Simulation summary

Task: estimate the hybrid DFT (HSE06) result for a sheet of MoS2.
Answer: theoretical minimum direct energy gap 2.309 eV

Task: estimate the hybrid DFT (HSE06) result for beta-tridymite SiO2 (space group P63/mmc).
Answer: theoretical minimum direct energy gap 7.106 eV
In experiments on SiO2 (P42/mnm), the optical gap is 8.75 eV (single crystal, 290 K, optical absorption threshold).

Q: What does HSE06@PBE give for Os₂P₂NCl (space group Pc)?
A: The theoretical minimum direct energy gap is 1.147 eV.

Q: What does hybrid DFT (HSE06) give for a sheet of InGaS2 (+1% biaxial strain in its plane)?
A: The theoretical minimum direct energy gap is 2.966 eV.

Task: estimate the DFT-LDA result for TlAlH₄ (space group I4/mcm) (+4.5% (001) biaxial strain) (remark: doubtful: the gap is so narrow that the bands may be crossed or inverted).
Answer: theoretical minimum direct energy gap 0.036 eV

Task: estimate the DFT (PBE) result for MgZnTe₂ (space group P4̄m2) (+2.4% equibiaxial strain in (110), other strain components zero).
Answer: theoretical minimum direct energy gap 1.264 eV

Q: What does DFT (r2SCAN) give for MoSeTe (space group P6̄m2) (-3% equibiaxial strain in (0001), other strain components zero)?
A: The theoretical minimum direct energy gap is 0.932 eV.

Task: estimate the HSE06@PBE result for NaZnHBr₂ (space group Pmmm).
Answer: theoretical minimum direct energy gap 3.506 eV

Q: What does GFN1-xTB (tight binding) give for HfZr₃S₂Se₆ (space group Pm) ([010] axis strained uniaxially by +1.5%) (remark: doubtful: it relaxed to a cell whose proportions differ from the given one's by over 8%)?
A: The theoretical minimum direct energy gap is 0.100 eV.

Q: What does PBE+D3(BJ) give for GaAl2BN4 (space group Cm)?
A: The theoretical minimum direct energy gap is 2.999 eV.

Q: What does GLLB-SC give for Mg3PAs (space group Cmme) (-3% biaxial strain in the (100) plane, other dimensions held)?
A: The theoretical minimum direct energy gap is 1.859 eV.

Task: estimate the rVV10 result for MgSnO₂ (space group P4mm).
Answer: theoretical minimum direct energy gap 1.977 eV

Q: What does PBE+D3(BJ) give for Sn₅ZnO₆ (space group Pmm2) ([010] axis strained uniaxially by -2%) (remark: doubtful: the gap is so narrow that the bands may be crossed or inverted)?
A: The theoretical minimum direct energy gap is 1.388 eV.

Task: estimate the HSE06@PBE result for W₂SSe₃ (space group C2/m).
Answer: theoretical minimum direct energy gap 1.847 eV

Task: estimate the DFT-LDA result for Ta₂O₅ (space group Cmmm) ([010] axis strained uniaxially by -2%).
Answer: theoretical minimum direct energy gap 2.598 eV
As measured, unstrained Ta2O5 (Amm2) has a band gap of 4.0 eV (powder, diffuse reflectance).

Q: What does hybrid DFT (HSE06) give for h-ScN?
A: The theoretical minimum direct energy gap is 2.278 eV.
Experiment gives ScN (rock-salt, Fm-3m) a smallest direct gap of 2.1 eV.

Q: What does WC give for HfZrO₄ (space group Cmmm) ([001] axis strained uniaxially by +1.6%)?
A: The theoretical minimum direct energy gap is 3.655 eV.

Q: What does DFT (r2SCAN) give for Pb₂ZrSnO₆ (space group Fm3̄m)?
A: The theoretical minimum direct energy gap is 3.035 eV.

Task: estimate the DFT (PBEsol) result for BaCdAs₂O₇ (space group P1̄) (+1.5% (001) biaxial strain).
Answer: theoretical minimum direct energy gap 2.645 eV

Task: estimate the GW (G0W0@PBE) result for In₂SeS (space group P3̄m1).
Answer: theoretical minimum direct energy gap 1.207 eV

Q: What does GW (G0W0@PBE) give for GeSi₅ (space group Imm2) ([001] axis strained uniaxially by +3%)?
A: The theoretical minimum direct energy gap is 1.645 eV.

Task: estimate the DFT (PBE) result for ScGaAl2N4 (space group P3m1).
Answer: theoretical minimum direct energy gap 2.801 eV

Task: estimate the hybrid DFT (HSE06) result for CdInGaS₄ (space group P222).
Answer: theoretical minimum direct energy gap 2.604 eV
Experiment gives CdInGaS4 (phase not stated) a smallest direct gap of 2.85 eV (single crystal, 77 K, optical absorption edge).

Task: estimate the DFT (PBEsol) result for TaNb₃P₄ (space group C2) ([100] axis strained uniaxially by +2%) (remark: doubtful: the gap is so narrow that the bands may be crossed or inverted).
Answer: theoretical minimum direct energy gap 0.022 eV

Task: estimate the vdW-DF-cx result for TiSiO₄ (space group P2₁/c).
Answer: theoretical minimum direct energy gap 1.472 eV

Q: What does HSE03 give for LaCu₂InO₄ (space group C2/m) (+2% equibiaxial strain in (001), other strain components zero)?
A: The theoretical minimum direct energy gap is 1.928 eV.

Q: What does HSE06@PBE give for ZnS (space group P42/mnm)?
A: The theoretical minimum direct energy gap is 3.521 eV.
Measurements on ZnS (cubic, F-43m) find a band gap of 3.8 eV (single crystal).

Task: estimate the LAK result for BaCaHf2O6 (space group P4/mmm) (on the lattice of BaSrHf2O6).
Answer: theoretical minimum direct energy gap 4.428 eV

Q: What does SCAN give for HfSiC₂ (space group P6₃mc)?
A: The theoretical minimum direct energy gap is 1.388 eV.

Q: What does GLLB-SC give for WMoO6 (space group I4/mmm) (at 2.5 GPa)?
A: The theoretical minimum direct energy gap is 1.608 eV.

Task: estimate the rev-vdW-DF2 result for ZnGeO₂ (space group P4mm).
Answer: theoretical minimum direct energy gap 2.060 eV

Q: What does r²SCANh give for wurtzite InAs?
A: The theoretical minimum direct energy gap is 0.656 eV.
Experiment gives InAs (wurtzite, P63mc) a band gap of 0.44 eV (nanostructure, 300 K, polarized photocurrent spectroscopy).